Simulation summary

| compound | symmetry | case | theory | remark | atomic volume [Å^3/atom] | experiment |
|---|---|---|---|---|---|---|
| C5Si4Ti | R3m, No. 160 | under 2 GPa pressure | DFT (LDA) | - | 10.6 | - |
| double perovskite Ba2CoMoO6 | - | - | MACE-MPA-0 (machine-learned potential) | - | 14.0 | volume 13.22 Å³/atom (diffraction) |
| Fe2HfSi2 | Pbcm, No. 57 | under biaxial strain of -1.5% in the (100) plane | MACE-MPA-0 (machine-learned potential) | - | 12.5 | - |
| NaScSn | F-43m, No. 216 | - | DFT-PBE | - | 26.0 | - |
| Ge3Sn | P3m1, No. 156 | - | PBE+D3(BJ) | - | 26.3 | - |
| Al2SeS | P-6m2 | at 1 GPa | PBE+D3(BJ) | - | 22.2 | - |
| Mn2Te3 | R-3c, No. 167 | under biaxial strain of -0.8% in the (0001) plane | MACE-MPA-0 (machine-learned potential) | - | 25.5 | - |
| Br5KPb2 | I4/mcm, No. 140 | - | DFT-r2SCAN | - | 32.2 | - |
| paraelectric LiNbO3 | R-3c | - | DFT-PBEsol | - | 10.6 | volume 10.29 Å³/atom (diffraction) |
| C3MoN3Ta5 | P3m1, No. 156 | uniaxially strained by +1% along [11-20] | DFT (LDA) | - | 10.4 | - |
| As6BGa5 | P3m1, No. 156 | - | DFT-PBEsol | - | 21.5 | - |
| CaINNa2 | P4/mmm, No. 123 | uniaxially strained by -1.5% along [100] | PET-OMat-S (machine-learned potential) | - | 23.2 | - |
| Ga4N6ScY | Cm, No. 8 | - | MACE-MPA-0 (machine-learned potential) | - | 12.9 | - |
| C6Nb5 | P6_3/mcm, No. 193 | - | PET-OMat-S (machine-learned potential) | - | 12.2 | - |
| SiSn | I-4m2 | at 6 GPa | DFT (LDA) | - | 19.6 | - |
| CdGa4O8Zn | F-43m, No. 216 | uniaxially strained by -1.2% along [110] | DFT-PBEsol | - | 10.9 | - |
| Ge7Si | Cmm2 | -1% biaxial strain in the (001) plane | PET-OMat-S (machine-learned potential) | - | 23.0 | - |
| Mo4Se3Te5 | Pm | at 8 GPa | r2SCAN+D3(BJ) | - | 21.1 | - |
| GeO8Si3 | Cmmm, No. 65 | uniaxially strained by -0.75% along [010] | rigid-ion Morse (force field) | - | 8.6 | - |
| Al7NiPt2Ru4 | P4mm, No. 99 | uniaxially strained by -0.8% along [110] | DFT-r2SCAN | - | 13.3 | - |
| AlCl6Cs2Na | Fm-3m, No. 225 | under biaxial strain of -1% in the (001) plane | PBE+D3(BJ) | - | 26.6 | - |
| alpha-Sn | Fd-3m, No. 227 | under biaxial strain of -0.5% in the (001) plane | PBE+D3(BJ) | - | 35.7 | unstrained Sn (Fd-3m): volume 34.19 Å³/atom (diffraction) |
| WRuN2 | P63/mmc | - | DFT-PBE | - | 10.2 | - |
| O3PbSi | Pm-3m, No. 221 | - | DFT-r2SCAN | - | 10.1 | O3PbSi (P2/c): volume 14.79 Å³/atom (diffraction) |
| bcc Na | - | - | MACE-MPA-0 (machine-learned potential) | - | 36.6 | volume 37.98 Å³/atom (78 K, diffraction) |
| Al2GaInSb4 | P1, No. 1 | P1 chemical order, 54% hetero-pairs | PET-OMat-S (machine-learned potential) | - | 31.7 | - |
| CdMg4O5 | I4/mmm, No. 139 | - | SevenNet-l3i5 (machine-learned potential) | - | 10.7 | - |
| Sr2Ru2N3F3 | Fmm2 | - | DFT-PBE | doubtful | 18.5 | - |
| C15 ZrV2 | Fd-3m | - | DFT-PBEsol | - | 16.1 | volume 17.09 Å³/atom (diffraction) |
| In | I4/mmm, No. 139 | - | DFT-r2SCAN | - | 26.3 | volume 26.14 Å³/atom (diffraction) |
| LiAu2 | P6/mmm | - | PBE+D3(BJ) | - | 17.1 | - |
| BrPSi | Ima2, No. 46 | uniaxially strained by +2% along [001] | DFT (LDA) | doubtful: it relaxed to a cell whose proportions differ from the given one's by over 8% | 24.6 | - |